DFT results

At the r2SCANh level, cubic calcium zirconate shows a cell parameter a of 4.104 Å. When it is measured, a = 4.02 Å (diffraction).

According to HSE06, P2Se5 (P21/c) has a theoretical smallest direct gap of 2.44 eV.

According to HSEsol, titanite-type CaSi2O5 (C2/c, #15) has a formation energy from the elements of -3.10 eV/atom. Experimentally, CaSi2O5 (P-1) has a formation enthalpy of -2483 kJ/mol (by high-temperature oxide melt calorimetry).

According to PBEsol+U, gadolinium cuprate (Gd2CuO4) (I4/mmm, #139) (on the r2SCAN+D4 structure) (remark: on the structure from r²SCAN+D4, of the electrons alone, at long wavelengths) has a refractive index of 2.63 and an optical birefringence of 0.645.